Calculated properties

Formula & Symmetry & Case & Functional & Remark & Result & experiment \\
\hline
CeMoO$_{4}$ & C2/c & - & r²SCAN+U & - & E$_{form}$ -2.88 eV/atom & - \\
InRh2S4 & Fd-3m & - & r2SCAN & - & modulus of elasticity in shear 24 GPa; elastic modulus 65 GPa & - \\
tetragonal AgGaS$_{2}$ & - & - & PBEsol & - & net magnetic moment μ 0.00 μB/atom & - \\
Sr$_{2}$WO$_{5}$ & Pnma & (101) slab & r2SCAN & - & ionization potential 5.15 eV & - \\
MnFe$_{3}$Ni$_{6}$ & P2$_{1}$/m & - & r2SCAN & - & B$_{0}$ 191 GPa & - \\
Sc$_{2}$CoP & Amm2 & - & r2SCAN & - & E$_{form}$ -0.96 eV/atom & - \\
B2 ScIr & Pm$\bar{3}$m & - & PBEsol & - & E$_{form}$ -1.01 eV/atom & formation enthalpy -0.9297 eV/atom (powder, direct synthesis calorimetry) \\
Y$_{8}$Sc$_{24}$ON$_{32}$ & P1 & spin-paired calculation & r2SCAN & - & mass density 4.74 g/cm^3; cohesive energy E$_{c}$ 6.45 eV/atom & - \\
Y$_{3}$Ge$_{5}$ & Fdd2 & (021) slab & r2SCAN & - & surface formation energy 0.93 J/m^2 & - \\
NaInTe$_{2}$ & I$\bar{4}$2d & - & r²SCAN+rVV10 & - & volume per atom 37.2 Å³/atom & NaInTe2 (I4/mcm): volume 31.53 Å³/atom (diffraction) \\
Sc$_{7}$ZrB$_{24}$O$_{48}$ & P1 & - & r2SCAN & - & mass density 2.62 g/cm^3; formation energy with respect to competing phases 62 meV/atom; cohesive energy E$_{c}$ 6.83 eV/atom & - \\
Sc$_{4}$Al$_{2}$O$_{9}$ & P2$_{1}$/c & - & r2SCAN & - & E$_{form}$ -3.59 eV/atom & - \\
BaSc$_{2}$S$_{4}$ & Pnma & (100) slab & r2SCAN & - & surface formation energy 0.63 J/m^2 & - \\
Nb$_{3}$N$_{2}$ & Immm & - & r2SCAN & - & modulus of elasticity in shear 118 GPa; elastic modulus 310 GPa & - \\
PON & I2$_{1}$2$_{1}$2$_{1}$ & (011) slab & HSE06, as a correction to r²SCAN & about 0.6 eV less on a face of like energy & ionization energy (HSE06) 10.01 eV; electron affinity (EA) from the HSE06 hybrid functional 3.27 eV & - \\
Mg$_{6}$Ge$_{2}$Si & Immm & - & r²SCAN+rVV10 & - & E$_{form}$ -0.30 eV/atom & - \\
Hf$_{4}$Pt$_{2}$In$_{5}$ & P2/m & - & r2SCAN & - & mass density 12.03 g/cm^3; formation energy with respect to competing phases 45 meV/atom; cohesive energy E$_{c}$ 5.00 eV/atom; electronic density of states at the Fermi level N(E$_{F}$) 0.40 per eV per atom & - \\
Ta3Ge2 & P4/mbm & (111) surface & r2SCAN & - & electron work function 4.62 eV & - \\
LaMg$_{4}$Al$_{2}$ & Cmmm & (041) slab & r2SCAN & - & surface formation energy 0.94 J/m^2 & - \\
BiPdS & P213 & - & r2SCAN & - & E$_{form}$ -0.40 eV/atom & - \\
Hf$_{2}$Co$_{3}$Ni$_{4}$ & C2/m & (010) slab & r2SCAN & - & surface formation energy 2.58 J/m^2 & - \\
MgRhSn4 & I4/mcm & - & r²SCAN+rVV10 & - & mass density 7.57 g/cm^3; formation energy with respect to competing phases 42 meV/atom; cohesive energy E$_{c}$ 3.83 eV/atom; electronic density of states at the Fermi level N(E$_{F}$) 0.44 per eV per atom & - \\
V$_{2}$Te$_{2}$O$_{9}$ & Fdd2 & (100) slab & r2SCAN & - & surface formation energy 0.57 J/m^2 & - \\
CsSrAsTe$_{3}$ & P2$_{1}$/c & (111) slab & r²SCAN+rVV10 & - & surface formation energy 0.29 J/m^2 & - \\
hcp Sc & P63/mmc & (0001) surface & r2SCAN & - & surface formation energy 1.38 J/m^2 & - \\
DyCoSi$_{2}$ & Cmcm & (111) slab, spin-paired calculation & r2SCAN & - & electron work function 4.28 eV & - \\
Ca$_{3}$Zn$_{2}$Ge$_{3}$ & Cmcm & - & r2SCAN & - & mass density 4.53 g/cm^3; formation energy with respect to competing phases 49 meV/atom; cohesive energy E$_{c}$ 3.21 eV/atom; electronic density of states at the Fermi level N(E$_{F}$) 0.08 per eV per atom & - \\
Zr$_{3}$NbN$_{2}$ & Cmcm & neutral N-site vacancy & r²SCAN with the RPA's correction & - & V_N formation energy (RPA-corrected) 3.61 eV & - \\
Zn$_{8}$Ge$_{3}$Si$_{4}$CP$_{16}$ & I$\bar{4}$ & - & r²SCANh & - & calculated E$_{g}$ (with SOC) 1.64 eV; mass density 3.80 g/cm^3; formation energy with respect to competing phases 84 meV/atom & - \\
CaFe2O4-type CaGa$_{2}$O$_{4}$ & - & Ca-site K & the study of a defect in HSE06 (with r²SCAN's lattice and size correction) & - & HSE06 donor ionization energy 3.96 eV; HSE06 defect acceptor level above the VBM 1.13 eV; HSE06 depth of the defect's deepest level from the nearer band edge 1.13 eV & - \\
BiMg$_{2}$O$_{2}$(AsO$_{4}$) & Cmcm & - & r2SCAN & - & calculated energy gap 4.08 eV & - \\
CeNiPtGe$_{2}$ & P2$_{1}$/m & - & r2SCAN & 44% if the elements aren't told apart & fraction of the Wulff shape covered by the predominant {hkl} family 23 % & - \\